La2Zn17 (space group R-3m) by WC -> D(E) averaged from about 0.4 eV below to about 0.4 eV above EF 0.277 states/eV per atom
ordered W₀.₁₂₅Mo₀.₈₇₅N (space group No. 10), +3% uniaxial strain along [100] by PBE -> D(E) averaged from about 0.4 eV below to about 0.4 eV above EF 0.424 states/eV per atom, E_strained − E_unstrained 13.80 meV atom⁻¹, longitudinal stress in uniaxial tension (+) or compression (−) 14.08 GPa
WHf2TiS5Se3 (space group Pm) by PBE+D3(BJ) -> D(E) averaged from about 0.4 eV below to about 0.4 eV above EF 0.452 states/eV per atom
Be₁₂V (space group No. 139), -0.5% biaxial strain in the (001) plane by LDA -> D(E) averaged from about 0.4 eV below to about 0.4 eV above EF 0.238 states/eV per atom, largest atomic spin magnetic moment 0.000 μ_B
NbSi₆C₇ (space group No. 160), +2% biaxial strain in the (0001) plane by PBE -> D(E) averaged from about 0.4 eV below to about 0.4 eV above EF 0.170 states/eV per atom, E_strained − E_unstrained 13.61 meV atom⁻¹, mean in-plane stress σ∥ (positive = tensile) 9.477 GPa
TaWSn₂S₈ (space group No. 25) by r²SCAN+D3(BJ) -> D(E) averaged from about 0.4 eV below to about 0.4 eV above EF 0.295 states/eV per atom
NbMo3N4 (space group P-6m2), P-6m2 order with 12% unlike pairs by PBEsol -> D(E) averaged from about 0.4 eV below to about 0.4 eV above EF 0.450 states/eV per atom
Co7PtPd6 (space group P4/mmm), at 8 GPa by PBEsol -> D(E) averaged from about 0.4 eV below to about 0.4 eV above EF 1.185 states/eV per atom, spin polarization P close to the Fermi level -68.95 %, largest atomic spin magnetic moment 1.835 μ_B
MgMn₆Sn₆ (space group No. 191) by r2SCAN -> D(E) averaged from about 0.4 eV below to about 0.4 eV above EF 0.577 states/eV per atom, spin polarization P close to the Fermi level -25.05 %, largest atomic spin magnetic moment 3.169 μ_B; vs experimental value: ordered moment = 2.29 μB (single crystal, for Mn, 5 K, single-crystal neutron diffraction)
SnSi₂CGe₂ (space group No. 156), -3% uniaxial strain along [0001] by optB88-vdW (remark: doubtful) -> D(E) averaged from about 0.4 eV below to about 0.4 eV above EF 0.104 states/eV per atom
spinel LiV₂O₄, -3% uniaxial strain along [001] by LDA -> D(E) averaged from about 0.4 eV below to about 0.4 eV above EF 0.673 states/eV per atom, spin polarization P close to the Fermi level 54.44 %, largest atomic spin magnetic moment 0.968 μ_B
TaW₃O₈ (space group No. 47), -0.75% biaxial strain in the (100) plane by LDA -> D(E) averaged from about 0.4 eV below to about 0.4 eV above EF 0.399 states/eV per atom